First-principles data

We ran SCAN on HfO2 [#12] and found that its calculated lowest direct band-gap energy E_dir is 5.717 eV. Measurements on HfO2 (monoclinic, P21/c) find a smallest direct gap of 5.61 eV (powder, 300 K, diffuse reflectance).
When PdPtIr2Si4 [#6] (-1.6% equibiaxial strain in (001)) is calculated with DFT (PBEsol), the mean density of states in a window of roughly ±0.2 eV centred on EF is 0.175 states/eV per atom, the strain energy per atom is 8.714 meV/atom and the mean in-plane stress (negative in compression) is -6.040 GPa.
We ran revTPSS on α-Zr [P63/mmc] and found that its mean density of states in a window of roughly ±0.2 eV centred on EF is 0.991 states/eV per atom.
When ordered Ta0.5Nb0.5P [#44] (+1% equibiaxial strain in (010)) is calculated with DFT-LDA, the unit-cell parameter a is 3.327 Å, the b-axis lattice constant is 3.279 Å, the unit cell dimension c is 11.36 Å, the density is 8.998 g/cm³, the average distance from each atom to its closest neighbor is 2.515 Å and the shortest bond length from Nb to its first coordination sphere is 2.519 Å.